Computed values

Within r2SCAN meta-GGA, delta-WN ((0001) biaxial strain, ε = -1.5%) is found to have a density of states within about 0.2 eV of the Fermi level of 0.490 states/eV per atom, a mean Fermi velocity of 7.446 10⁵ m/s, an energy relative to the unstrained cell of 8.561 meV/atom and a mean in-plane stress, positive in tension of -9.868 GPa. Within optB88-vdW, AgCo (P3m1) (-1.5% biaxial strain parallel to (0001), zero out-of-plane strain) is found to have a density of states within about 0.2 eV of the Fermi level of 0.602 states/eV per atom, a mean Fermi velocity of 4.625 10⁵ m/s, a spin polarisation near the Fermi level of -50.01 % and a largest spin moment on one atom of 1.647 μB. Within GGA-PBEsol, AuGaSn2O6 (R3) (remark: doubtful) is found to have a density of states within about 0.2 eV of the Fermi level of 0.105 states/eV per atom. Al2CaSrO6 (P4/mmm) (at a pressure of 9 GPa) was studied in GGA-PBEsol, where its density of states within about 0.2 eV of the Fermi level equals 0.634 states/eV per atom. Within optB86b-vdW, PtNi3Ge4 (Pm) (+2.25% biaxial strain in the (100) plane) is found to have a density of states within about 0.2 eV of the Fermi level of 0.373 states/eV per atom. Within LAK, OsBC (P6_3mc) is found to have a density of states within about 0.2 eV of the Fermi level of 0.463 states/eV per atom. Si4GeC3 (P-43m) (-2% uniaxial strain along [111]) was studied in DFT-LDA (remark: doubtful), where its density of states within about 0.2 eV of the Fermi level equals 0.104 states/eV per atom. Within GGA-PBE, Zr3NbSi2Ge2 (Pm) is found to have a density of states within about 0.2 eV of the Fermi level of 0.433 states/eV per atom. ordered W0.75Mo0.25 (P2/m) ([100] axis strained by +1.5%, remaining dimensions unchanged) was studied in GGA-PBE, where its density of states within about 0.2 eV of the Fermi level equals 0.492 states/eV per atom. Within r2SCAN meta-GGA, CrW2N3 (P-6m2) (lattice fixed to that of W2MoN3) is found to have a density of states within about 0.2 eV of the Fermi level of 0.418 states/eV per atom, a spin polarisation near the Fermi level of 6.30 % and a largest spin moment on one atom of 3.478 μB. Within GGA-PBE, MoWLa2N6 (Pmm2) (+2.4% [010] uniaxial strain) is found to have a density of states within about 0.2 eV of the Fermi level of 0.086 states/eV per atom, an energy relative to the unstrained cell of 3.937 meV/atom and a uniaxial stress, positive in tension of 3.809 GPa. Within GGA-PBEsol, SnZnY (Ima2) (lattice fixed to that of LaZnSn) is found to have a density of states within about 0.2 eV of the Fermi level of 0.541 states/eV per atom. Within GGA-PBE, Pb2LuAsS6 (P4/mmm) is found to have a density of states within about 0.2 eV of the Fermi level of 0.738 states/eV per atom. Within GGA-PBE, GaMnPt2 (Fm-3m) is found to have a density of states within about 0.2 eV of the Fermi level of 0.518 states/eV per atom, a mean Fermi velocity of 6.259 10⁵ m/s, a spin polarisation near the Fermi level of -16.91 % and a largest spin moment on one atom of 3.740 μB. AsTe (P6_3/mmc) (initial structure: wurtzite) was studied in r2SCAN meta-GGA (remark: doubtful), where its density of states within about 0.2 eV of the Fermi level equals 0.550 states/eV per atom. Experiment gives AlNi (Pm-3m) a shear modulus of 71.5 GPa (polycrystal, 295 K), a Young's modulus of 184 GPa (single crystal, aggregate average of measured single-crystal constants), a C11 of 199 GPa and a C12 of 143.2 GPa (single crystal). CsCl-type AlNi was studied in DFT-LDA, where its density of states within about 0.2 eV of the Fermi level equals 0.394 states/eV per atom, its mean Fermi velocity equals 7.462 10⁵ m/s, its shear modulus (Hill average) equals 82.84 GPa, its Young's modulus (Hill average) equals 217.0 GPa, its elastic constant C11 equals 245.3 GPa and its elastic constant C12 equals 162.7 GPa. Within GGA-PBEsol, Ni6PtFe (P4/mmm) ((110) biaxial strain, ε = -1%) is found to have a density of states within about 0.2 eV of the Fermi level of 1.243 states/eV per atom, a spin polarisation near the Fermi level of -59.66 %, a largest spin moment on one atom of 2.789 μB, an energy relative to the unstrained cell of 3.250 meV/atom and a mean in-plane stress, positive in tension of -4.527 GPa. Within GGA-PBE, PtGe (F-43m) (lattice fixed to that of SnGe) is found to have a density of states within about 0.2 eV of the Fermi level of 0.616 states/eV per atom and a mean Fermi velocity of 6.272 10⁵ m/s. Tl2SbBi (P4/mmm) ([001] axis strained by +2%, remaining dimensions unchanged) was studied in optB88-vdW, where its density of states within about 0.2 eV of the Fermi level equals 0.522 states/eV per atom and its mean Fermi velocity equals 6.372 10⁵ m/s. Within TPSS, NbHf2ZrN4 (Cmmm) is found to have a density of states within about 0.2 eV of the Fermi level of 0.370 states/eV per atom. ordered Sn0.75Si0.25 (R3m) was studied in GGA-PBE (remark: doubtful), where its density of states within about 0.2 eV of the Fermi level equals 0.083 states/eV per atom. face-centered cubic Pd ((110) biaxial strain, ε = -3%) was studied in revPBE, where its density of states within about 0.2 eV of the Fermi level equals 1.901 states/eV per atom and its mean Fermi velocity equals 3.293 10⁵ m/s. Within rev-vdW-DF2, Pt2SSe3 (Cm) (remark: doubtful) is found to have a density of states within about 0.2 eV of the Fermi level of 0.182 states/eV per atom. TiS (P63/mmc) (+1% uniaxial strain along [0001], other dimensions held) was studied in DFT-LDA, where its density of states within about 0.2 eV of the Fermi level equals 0.557 states/eV per atom, its mean Fermi velocity equals 2.798 10⁵ m/s, its energy relative to the unstrained cell equals 1.419 meV/atom and its uniaxial stress, positive in tension equals 3.399 GPa.